Be5O4S (R3m), Se substituting for S, 1 in 4
functional: hybrid DFT (HSE06)
calculated widest gap near the Fermi level: 1.284 eV
calculated gap between filled and empty levels: 1.284 eV

ordered In0.6Ga0.4P0.2As0.8 (Imm2), (100) surface plane, 4.2 Å film
functional: PET-OMAD-S (machine-learned potential)
surface energy: 0.50 J/m2

3R-MoSSe (R3m), sheet, 4 layers
functional: optB86b-vdW
remark: doubtful: the gap is so narrow that the bands may be crossed or inverted
calculated smallest direct gap: 0.327 eV

BePdF6 (R-3), (11-20) surface, 4.8 Å film
functional: DFT (PBE)
calculated smallest direct gap: 0.676 eV

4H-tin disulfide, 2D form, 2 layers
functional: PBE+D3(BJ)
electron affinity: 5.27 eV
experimental value: SnS2 (P-3m1): electron affinity = 4.24 eV

As2Fe3Ni (Pmn2_1)
functional: DFT (PBEsol)
energy of formation: -0.17 eV/atom

Co6TaW (P-6m2)
functional: DFT (r2SCAN)
density of states within about 0.4 eV of the Fermi level: 0.809 states/eV per atom

CoFe2O3, (001)-oriented film, about 13 Å thick, with Mn for the outermost Fe
functional: DFT (PBEsol)
calculated band gap: 0.00 eV

LiSn (P2/m)
functional: DFT (PBE)
shortest distance between two atoms: 2.980 Å

zircon-type BNbO4
functional: DFT (PBEsol)
energy of formation: -2.70 eV/atom

Mg3Mn2O5 (C2/m)
functional: DFT (PBE)
remark: not the ground state
largest spin moment on one atom: 4.822 μB

aluminum phosphide, (110)-oriented film, about 8 Å thick, with Sb for the outermost P
functional: DFT (PBE)
mean distance to the nearest neighbour: 2.413 Å
height between the outermost atoms: 7.109 Å
distance from a replaced site to the nearest atom of the rest of the film: 2.582 Å

B2FeNi (Pmn2_1), (010) surface plane, 10.4 Å film
functional: DFT (PBEsol)
remark: doubtful: it includes the strain energy of another functional's geometry
surface energy: 2.81 J/m2

PTe2Ti2 (R-3m), 2D form, 2 layers
functional: optB88-vdW
calculated band gap: 0.00 eV
experimental value: bulk PTe2Ti2 (rhombohedral tetradymite type, R-3m): band gap = 0 eV (metallic, no gap)

delafossite CoO2Pd
functional: DFT (PBEsol)
remark: doubtful
density of states within about 0.2 eV of the Fermi level: 0.154 states/eV per atom

HfO4Sn, (010)-oriented film, about 10 Å thick ({110} on the underlying tetragonal axes), with S for the outermost O
functional: DFT (PBEsol)
mean distance to the nearest neighbour: 2.089 Å
height between the outermost atoms: 10.67 Å
distance from a replaced site to the nearest atom of the rest of the film: 2.398 Å

titanium nitride, (001) surface plane, 6.4 Å film
functional: DFT (PBE)
work function: 2.88 eV
experimental value: TiN (Fm-3m): work function = 3.75 eV

Cu, (110) film, about 9 Å thick, with Au for the outermost Cu
functional: DFT (LDA)
remark: doubtful
density of states within about 0.2 eV of the Fermi level: 0.281 states/eV per atom

Ga3NPAs (Cm), (010) surface, 7.3 Å film
functional: r2SCAN+D3(BJ)
ionization energy: 5.59 eV

BiO6Sc3 (R3)
functional: SCAN
hole mass (harmonic mean over directions): 7.709 m_e

CoCuSn (P6_3/mmc)
functional: DFT (PBEsol)
volume: 13.9 Å³/atom

AgLaSb2 (P4/nmm), neutral Ag vacancy, 32-atom cell
functional: vdW-DF2
remark: doubtful
density of states within about 0.4 eV of the Fermi level: 0.364 states/eV per atom

Pb2SSe (R-3m), (11-20) surface, 4.3 Å film
functional: DFT (PBEsol)
ionization energy: 4.88 eV

ordered Al0.125In0.875Te0.25Se0.375S0.375 (P3m1)
functional: MACE-MPA-0+D3(BJ) (machine-learned potential)
elastic constant C44: 9.27 GPa
highest zone-centre vibration of the computed cell: 309.9 cm⁻¹
energy of mixing from In8Te2Se3S3 and Al8Te2Se3S3 in the P3m1 structure: 2.012 meV/atom
Poisson's ratio (Hill average): 0.277

MgPtO2 (R-3m)
functional: DFT (PBE)
remark: without LO-TO splitting
top optical phonon: 726 cm-1

AlC2V (P6_3mc)
functional: MACE-MPA-0 (machine-learned potential)
shear modulus (Hill average): 76.87 GPa
Young's modulus (Hill average): 201.8 GPa
elastic constant C11: 331.9 GPa
elastic constant C12: 161.8 GPa
elastic constant C13: 115.2 GPa
elastic constant C33: 220.7 GPa

GeO8Zr3 (I-42m), Lu-on-Zr substitution (4-fold site), 1 in 6
functional: PET-OMat-S (machine-learned potential)
substitution energy: 1.73 eV

lithium orthosilicate (Cmcm)
functional: rigid-ion Morse (force field)
volume: 9.2 Å³/atom

N6NbTa4V (P3)
functional: BLYP
density of states within about 0.4 eV of the Fermi level: 0.215 states/eV per atom
energy of mixing from Ta5VN6 and Nb5VN6 in the P-6 structure: -2.893 meV/atom

MoP (P-6m2), (11-20) surface, 11.2 Å film
functional: DFT (PBEsol)
surface energy: 2.71 J/m2

MoReS4 (C2/m), sheet, 1 layer
functional: PBE+D3(BJ)
mean distance to the nearest neighbour: 2.389 Å
height between the outermost atoms: 3.308 Å
lattice constant a: 3.099 Å
lattice constant b: 5.490 Å

HfMoN2 (P-6m2), neutral Mo vacancy, 32-atom cell, from the pure elements
functional: DFT (PBEsol)
defect formation energy: 0.16 eV